First-principles data

compound	symmetry	case	theory	remark	result	experimental value
VFeC	P3m1	-	DFT (r2SCAN)	-	DOS near EF (about ±0.2 eV) 0.614 states/eV per atom; Fermi-surface average of vF 3.135 10⁵ m/s; spin polarisation near the Fermi level 21.60 %; maximum spin magnetic moment on a single atom 2.095 Bohr magnetons	-
RhCu2Al6	C2/m	-	DFT (r2SCAN)	doubtful	DOS near EF (about ±0.2 eV) 0.266 states/eV per atom	-
IrPdGe2	Pmc21	-	optB88-vdW	-	DOS near EF (about ±0.2 eV) 0.201 states/eV per atom	-
CuCdS2	P-4m2	at 2 GPa	DFT (LDA)	-	DOS near EF (about ±0.2 eV) 0.749 states/eV per atom; Fermi-surface average of vF 3.118 10⁵ m/s	-
BiTiO3	Pm-3m	-	revPBE	-	DOS near EF (about ±0.2 eV) 0.463 states/eV per atom	-
Nb2MoN3	P-3m1	-	DFT (r2SCAN)	-	DOS near EF (about ±0.2 eV) 0.510 states/eV per atom	-
Y2AlCoO6	P-6m2	in the unit cell of Y2MnCoO6	DFT (PBEsol)	-	DOS near EF (about ±0.2 eV) 0.453 states/eV per atom; spin polarisation near the Fermi level -85.45 %; maximum spin magnetic moment on a single atom 1.497 Bohr magnetons	-
TaSi3Ge4	P-4m2	-	PW91	-	DOS near EF (about ±0.2 eV) 0.534 states/eV per atom	-
NbSbBr	P3m1	-	PBE+D3(BJ)	-	DOS near EF (about ±0.2 eV) 0.656 states/eV per atom; Fermi-surface average of vF 3.678 10⁵ m/s	-
TiWNbC2	R3m	-	DFT (r2SCAN)	-	DOS near EF (about ±0.2 eV) 0.343 states/eV per atom	-
YSbTe4	P-6m2	at 3 GPa	DFT (r2SCAN)	-	DOS near EF (about ±0.2 eV) 0.566 states/eV per atom	-
BAlAsSb	Pmm2	+1.5% uniaxial strain parallel to [010]	SCAN	-	DOS near EF (about ±0.2 eV) 0.040 states/eV per atom	-
CsCl-type AuMg	-	-	DFT (PBEsol)	-	DOS near EF (about ±0.2 eV) 0.271 states/eV per atom; m.p. 1357 K	melting point 1150 °C (thermal analysis)
TeSe	F-43m	-	optB88-vdW	-	DOS near EF (about ±0.2 eV) 0.958 states/eV per atom; Fermi-surface average of vF 4.706 10⁵ m/s	-
manganese monosulfide	Fm-3m	-	DFT (PBE)	not the ground state	DOS near EF (about ±0.2 eV) 0.614 states/eV per atom; Fermi-surface average of vF 5.732 10⁵ m/s; spin polarisation near the Fermi level -19.68 %; maximum spin magnetic moment on a single atom 3.900 Bohr magnetons	ordered moment 4.54 μB (for Mn, at 4.2 K, by neutron diffraction)
YVB4	Pmmm	-	DFT (PBEsol)	-	DOS near EF (about ±0.2 eV) 0.242 states/eV per atom	-
C40 tantalum disilicide	-	-	DFT (PBEsol)	-	DOS near EF (about ±0.2 eV) 0.340 states/eV per atom	-
CoPt2Si6	I4/mmm	-	DFT (PBEsol)	-	DOS near EF (about ±0.2 eV) 0.166 states/eV per atom	-
KMoAsCl2	P-6m2	-	DFT (PBE)	-	DOS near EF (about ±0.2 eV) 0.190 states/eV per atom; spin polarisation near the Fermi level -15.75 %; maximum spin magnetic moment on a single atom 1.240 Bohr magnetons	-
1T-rhodium ditelluride	-	-	vdW-DF	doubtful: it relaxed to a cell whose proportions differ from the given one's by over 8%	DOS near EF (about ±0.2 eV) 0.636 states/eV per atom	-
TaSnS4	-	freestanding sheet	DFT (PBE)	-	DOS near EF (about ±0.2 eV) 0.379 states/eV per atom	-
MnMo2CoGe2	P3m1	-	DFT (PBEsol)	-	DOS near EF (about ±0.2 eV) 0.645 states/eV per atom; spin polarisation near the Fermi level 0.52 %; maximum spin magnetic moment on a single atom 2.616 Bohr magnetons	-
Ti2HfCN2	Imm2	-1% uniaxial strain parallel to [100]	LDA (VWN)	-	DOS near EF (about ±0.2 eV) 0.359 states/eV per atom	-
Rh	Fm-3m	-	DFT (PBEsol)	-	DOS near EF (about ±0.2 eV) 1.260 states/eV per atom; Fermi-surface average of vF 6.242 10⁵ m/s; m.p. 2211 K	melting point 2239 K (fcc)
Ti2TaVC4	C2/m	-	DFT (PBE)	-	DOS near EF (about ±0.2 eV) 0.364 states/eV per atom	-
chromium gallium carbide MAX phase	-	-1.5% uniaxial strain parallel to [1-100]	PW91	-	DOS near EF (about ±0.2 eV) 0.794 states/eV per atom	-
ditantalum boride	I4/mcm	in the unit cell of Mo2B	DFT (r2SCAN)	-	DOS near EF (about ±0.2 eV) 0.402 states/eV per atom	-
MnZnO2	P3m1	-	PBE+U	-	DOS near EF (about ±0.2 eV) 0.027 states/eV per atom; spin polarisation near the Fermi level 76.41 %; maximum spin magnetic moment on a single atom 4.469 Bohr magnetons	-
tin monotelluride	R-3m	in the unit cell of GeTe	DFT (r2SCAN)	doubtful	DOS near EF (about ±0.2 eV) 0.127 states/eV per atom	-
TiTa	Cmmm	-	DFT (LDA)	-	DOS near EF (about ±0.2 eV) 1.716 states/eV per atom; Fermi-surface average of vF 3.708 10⁵ m/s	-
La2NiAlO6	P4/mmm	-	DFT (PBEsol)	-	DOS near EF (about ±0.2 eV) 0.099 states/eV per atom; spin polarisation near the Fermi level 0.50 %; maximum spin magnetic moment on a single atom 0.156 Bohr magnetons	-
VMoN2	P3m1	-	LAK	-	DOS near EF (about ±0.2 eV) 0.401 states/eV per atom	-